Simulation summary

β-indium(II) selenide | DD-RSH-CAM | theoretical largest spacing between adjacent energy levels near the Fermi level 1.569 eV | theoretical HOMO-LUMO energy gap ΔEHL 1.569 eV; vs measured: band gap = 1.27 eV (300 K, optical absorption)
monoclinic uranyl metaborate in C2/c, #15, ultrathin sheet, 2 ML | r2SCAN+D3(BJ) | VBM depth below vacuum 8.3 eV
tetragonal Hf2Ge in I4/mcm, #140, Ti_Hf, 1 in every 16 substituted | vdW-DF2 (remark: doubtful: it includes the strain energy of another functional's geometry) | substitution energy 0.2 eV
(100) monoclinic Nb2S surface in C2/m, #12, t_film = 6.8 Å | r2SCAN+SOC | work function 3.9 eV